HSE06 run on CaSnO3 in R-3, Mo substituting for Ca, 1 in 8 (remark: doubtful: the moment doesn't fit the electron count, so bands are partly filled on this k-mesh) finished: theoretical largest spacing between adjacent energy levels near the Fermi level = 2.200 eV, theoretical gap between the highest occupied and lowest unoccupied levels = 0.000 eV, net spin magnetic moment per cell = 3 μB, largest local magnetic moment (spin contribution) = 2.042 μB [observed: undoped CaSnO3 (R-3): band gap = 4.4 eV (powder, optical absorption)]